tetragonal Al2Zn2La [I4/mmm]; DFT-r2SCAN; formation energy: -0.51 eV per atom
Sr2AuN [R-3m]; PET-OMat-S (machine-learned potential) (remark: without LO-TO splitting); highest zone-center phonon: 344 cm⁻¹
tetragonal Be4CsP3 [P4/mmm], uniaxially strained by -1% along [100]; DFT-PBEsol (remark: doubtful); static dielectric constant: 15.1
orthorhombic AgRb2CsF4 [Imm2]; DFT-r2SCAN; highest zone-centre vibration of the computed cell: 324.4 cm⁻¹
tetragonal KO [P42/mnm]; DFT-PBEsol; median energy of the optical transitions: 8.965 eV
tetragonal AgCuAu6Sc4 [I4mm]; DFT-PBEsol; volume: 17.5 Å³ per atom
orthorhombic Cu2GeTe3 [Imm2]; PET-OMat-S (machine-learned potential); lowest optical phonon at the zone centre (negative if imaginary): 44.69 cm⁻¹
rhombohedral InHgPSe [R3m]; DFT-r2SCAN; volume: 27.4 Å³ per atom
EuAg2GaGe [I4mm]; DFT-HSE06; bulk modulus: 62 GPa
tetragonal NiIr2ScB [P4/mmm]; DFT (LDA); density of states within about 0.2 eV of the Fermi level: 0.168 states/eV per atom
trigonal CuNiRh [P3m1]; optB88-vdW; formation energy: 0.06 eV per atom
trigonal TiTa3N2 [P3m1]; DFT-PBEsol; density: 13.27 g/cm³; mean distance to the nearest neighbour: 2.134 Å; lattice constant a: 3.050 Å; lattice constant c: 9.614 Å; mean distance from the Ti site to its 3 nearest neighbours: 2.095 Å
LaAgMgIn4 [P4/mmm]; DFT-HSE06; volume: 25.5 Å³ per atom
rhombohedral ScLaO3 [R-3], in the LaLuO3 lattice; DFT-HSE06; computed smallest direct gap: 5.601 eV; vs expt.: unstrained ScLaO3 (Pnma): band gap 6.0 eV (onset of optical conductivity)
trigonal La3Sb2Se [P-3m1]; PET-OMat-S (machine-learned potential); elastic constant C44: 44.50 GPa; Poisson's ratio (Hill average): 0.280; longitudinal speed of sound in a polycrystal: 3.882 km/s; transverse speed of sound in a polycrystal: 2.147 km/s; elastic Debye temperature: 222.4 K
orthorhombic FeMnB2 [Imm2]; MACE-MPA-0 (machine-learned potential); lowest optical phonon at the zone centre (negative if imaginary): 199.3 cm⁻¹
hexagonal Ag5Se [P-62m]; vdW-DF2; formation energy: 0.03 eV per atom
tetragonal ordered Sn0.125Si0.875C [P-4m2]; DFT-PBEsol (remark: doubtful); hole mass (harmonic mean over directions): 0.854 m_e
monoclinic Nb3Li2NaO6 [Cm]; DFT-r2SCAN; lattice constant a: 5.057 Å; lattice constant b: 8.758 Å; lattice constant c: 5.759 Å; density: 5.604 g/cm³; mean distance to the nearest neighbour: 2.126 Å; β of the conventional cell: 107.0 °
Pb5Ge4Si3 [P3m1]; DFT-r2SCAN; density: 6.817 g/cm³; mean distance to the nearest neighbour: 2.628 Å; lattice constant a: 4.037 Å; lattice constant c: 24.34 Å; mean distance from the Pb site to its 4 nearest neighbours: 2.994 Å
tetragonal Sn2AuAg [P4/mmm]; DFT-PBEsol; density of states within about 0.2 eV of the Fermi level: 0.445 states/eV per atom; shear modulus (Hill average): 4.64 GPa; Young's modulus (Hill average): 13.65 GPa; elastic constant C11: 82.85 GPa; elastic constant C12: 79.28 GPa; elastic constant C13: 80.74 GPa
rhombohedral AlGaTe3 [R3c]; DFT-PBEsol; bulk modulus: 57 GPa
Ca4PBr5 [C2/m]; DFT-PBEsol; computed smallest direct gap: 1.958 eV
tetragonal Ag2Zr2Ca [I4/mmm]; PET-OMAD-S (machine-learned potential); lowest optical phonon at the zone centre (negative if imaginary): 65.50 cm⁻¹